rigid-ion Morse (force field) gives ScAlO3 (space group Cm) (-2.4% uniaxial strain along [100]) a mean atomic volume of 10.5 Å^3/atom. Experimentally, unstrained ScAlO3 (Pnma) has a volume of 9.30 Å³/atom (293 K, diffraction).
GGA-PBE gives eta-AuSn4 (space group Ccce, no. 68) a DOS within ~0.2 eV of E_F of 0.479 states/eV per atom.
GGA-PBE gives an ultrathin sheet of VReSe2S2 (uniaxially strained in-plane by +1%, normal to a shortest lattice vector) (remark: doubtful) an ionisation energy of 5.34 eV.
GGA-PBEsol gives an ultrathin sheet of GaSnSbS4 a calculated band gap of 0.41 eV.
GGA-PBEsol predicts that PdAuAg2 (space group Pmm2, no. 25) (biaxially strained by -2% in the (001) plane) (remark: doubtful: the k-mesh, or the interpolation on it, may be too coarse) has a DOS within ~0.2 eV of E_F of 0.300 states/eV per atom and a mean magnitude of the group velocity on the Fermi surface of 9.324 10⁵ m/s.
GGA-PBEsol gives simple cubic antimony (at p = 0.5 GPa) a mean atomic volume of 29.1 Å^3/atom. In experiments on Sb (Pm-3m) at ambient pressure, the volume is 31.55 Å³/atom (diffraction).
r²SCAN predicts that SiGe5N8 (space group Pm, no. 6) has an electron effective mass of 0.29 m_e.
GGA-PBEsol gives W2MoGe2Si4 (space group Cm, no. 8) (-3% uniaxial strain parallel to [010]) a DOS within ~0.2 eV of E_F of 0.169 states/eV per atom, an energy relative to the unstrained structure of 14.68 meV atom⁻¹ and a tension-positive uniaxial stress of -11.31 GPa.
GW (G₀W₀@PBE) predicts that GaAlAs2 (space group Pmn21) has a calculated band gap of 1.82 eV.
GFN1-xTB (tight binding) gives Si5GeN8 (space group Cc, no. 9) (ε = -2.4% along [100], all other strain components zero) an electron effective mass of 1.03 m_e.
PET-MAD-S 1.6 (machine-learned potential) predicts that InF3 (space group R-3c) (started as R32) has a formation enthalpy of -2.82 eV/atom. Measurements on it find a formation enthalpy of -1189.9 kJ/mol (298 K).
GGA-PBEsol predicts that cubic perovskite calcium titanate has a min. optical phonon freq. at Γ (imag. as negative) of -136.1 cm-1 and a direction-averaged optical dielectric constant of 6.315. As measured, CaTiO3 (Pnma) has an electronic permittivity of 6 (square of refractive index).
SCAN gives MnFe4 (space group I4/mmm, no. 139) (+2% biaxial (001) strain at constant perpendicular cell length) a net magnetization of 2.84 μ_B/atom.
GGA-PBE predicts that GaAlPSb (space group R3m, no. 160) (biaxially strained by -1% in the (0001) plane) has a unit-cell parameter a of 4.092 Å, a lattice constant c of 20.48 Å, a crystal density of 4.185 g cm⁻³, a nearest-neighbor distance averaged over all atoms of 2.457 Å, a smallest first-neighbour distance of antimony of 2.586 Å and a maximum first-shell bond length around antimony of 2.691 Å.
PET-OMat-S (machine-learned potential) predicts that fluorite-type strontium fluoride (biaxially strained by -1% in the (110) plane) (remark: without LO-TO splitting) has a highest optical phonon frequency at Γ of 281 cm-1. As measured, unstrained SrF2 (fluorite, Fm-3m) has a highest zone-centre phonon of 383 cm⁻¹ (300 K).
GGA-PBE predicts that In4Al3P3As4 (space group R3m, no. 160) (biaxially strained by +1% in the (0001) plane) (remark: doubtful: the gap is so narrow that the bands may be inverted) has a m_h* (harmonic average over directions) of 0.096 m_e.